DFT results

* ZrYAg6 (R-3m): SevenNet-l3i5 (machine-learned potential) volume 19.9 Å³ per atom
* trigonal In$_{2}$NAs (P3m1), +1% biaxial strain in the (0001) plane: MACE-MPA-0 (machine-learned potential) volume 22.1 Å³ per atom
* rhombohedral Al$_{2}$GaLuO$_{6}$ (R3): MACE-MPA-0 (machine-learned potential) volume 10.1 Å³ per atom
* monoclinic Bi$_{2}$Se$_{3}$O$_{10}$ (C2/c), -3.6% biaxial strain in the (001) plane: GGA-PBE volume 15.1 Å³ per atom; vs measured: unstrained Bi2Se3O10 (C2/c): volume 14.59 Å³/atom (173 K, diffraction)
* tetragonal MnTiPb$_{2}$O$_{6}$ (P4/mmm): GGA-PBEsol volume 11.6 Å³ per atom
* cubic tantalum(IV) carbide: GGA-PBE volume 11.2 Å³ per atom; vs measured: volume 11.04 Å³/atom (diffraction)
* tetragonal Ni$_{6}$PtFe (P4/mmm), +2% uniaxial strain along [100]: GGA-PBEsol volume 11.2 Å³ per atom
* Th2BiN2 (I4/mmm), at 1 GPa: SCAN volume 22.8 Å³ per atom; vs measured: Th2BiN2 (I4/mmm) at ambient pressure: volume 22.62 Å³/atom (diffraction)
* monoclinic CaCH$_{2}$O$_{3}$Cl (C2/m): GGA-PBE volume 12.3 Å³ per atom; vs measured: volume 11.88 Å³/atom (diffraction)
* trigonal W$_{2}$HfCN$_{2}$ (P3m1), at 12 GPa: GGA-PBEsol volume 10.3 Å³ per atom
* Mo2SSe2Te (P21/m), -1.2% biaxial strain in the (001) plane: PET-OMAD-S+D3(BJ) (machine-learned potential) volume 19.0 Å³ per atom
* AgO (P21/c): WC (remark: doubtful) volume 12.9 Å³ per atom; vs measured: volume 13.33 Å³/atom (diffraction)
* rhombohedral Al$_{2}$Cu$_{5}$Pt (R$\bar{3}$m), at 6 GPa: GGA-PBE volume 12.5 Å³ per atom
* GaYN2 (P3m1): revPBE volume 15.4 Å³ per atom
* tetragonal NbMnO$_{4}$ (I$\bar{4}$m2): GGA-PBE volume 12.4 Å³ per atom
* TiSi2O6 (C2): GGA-PBEsol volume 13.5 Å³ per atom